Simulation summary

compound; symmetry; case; functional; formation energy from the elements [eV per atom]; experiment
Hf2PdSb3; P-4m2; -; r2SCAN; -0.54; -
As25Ga27N2; P1, no. 1; -; r2SCAN; -0.41; -
AuCa2P3Zn2; P63/mmc, no. 194; -; r2SCAN; -0.89; -
La4PdCu3; Pmm2; -; PBEsol; -0.28; -
NY2; P-3m1, no. 164; -; vdW-DF-cx; -1.20; -
ordered Mg0.5Zn0.5SiAs2; I-4, no. 82; -; r2SCAN; -0.34; -
bcc gold; -; -; r2SCAN; 0.02; -
GaNTa3; Cmcm, no. 63; -; r2SCAN; -0.72; -
Al12Mg16Th; I-43m, no. 217; -; r2SCAN; -0.06; -
orthorhombic yttrium chromite; -; -; r2SCAN+U; -3.23; -
Ga2SSc2; R-3m, no. 166; -; r2SCAN; -0.95; -
BiIrS; P213, no. 198; -; r2SCAN; -0.34; -
GeIrY2; P21/m, no. 11; -; r2SCAN; -0.94; -
SbSc5Te4; R-3m, no. 166; -; vdW-DF3-opt2; -1.19; -
NiS3Y4; Pm-3m, no. 221; -; r2SCAN; -1.73; -
TiGe; Pnma; no spin; r2SCAN; -0.63; -
As7Ge4InRb2; Cm, no. 8; no spin; r2SCAN+rVV10; -0.29; -
SrZr5O11; P21/c; -; r2SCANh; -3.63; -
ordered BeSn0.5Si0.5As2; I-4, no. 82; -; r2SCAN; -0.26; -
monoclinic HfO2; P21/c; -; r2SCAN; -3.80; formation enthalpy -1113 kJ/mol (monoclinic, 298 K)
Hf3CdN; Cmcm; -; r2SCAN; -0.85; -
CuGdSi2; Cmcm, no. 63; -; r2SCAN; -0.60; -
CuHg2Se3; Imm2, no. 44; -; r2SCAN; -0.21; -
Mg2CdZn2Se5; Cmc21; -; r2SCAN+rVV10; -1.05; -
Se4Ta; P4/mcc, no. 124; -; r2SCAN+rVV10; -0.57; -
Ba2Cu2LaNbO8; I4/mcm, no. 140; -; r2SCAN+U; -2.68; -
CaInON; Pca21; -; HSE06; -1.31; -
RuZr3; I-42m, no. 121; -; r2SCAN; -0.30; -
CdPb3Se4; Pm-3m, no. 221; -; r2SCAN+rVV10; -0.62; -
CsCl-type RuSc; -; -; r2SCAN; -0.56; formation enthalpy -0.4612 eV/atom (powder, direct synthesis calorimetry)
smirnite (Bi2O5Te); -; -; HSE06+D3; -1.17; -
ordered In1.5Ga0.5O3; R3, no. 146; -; r2SCAN+rVV10; -1.93; -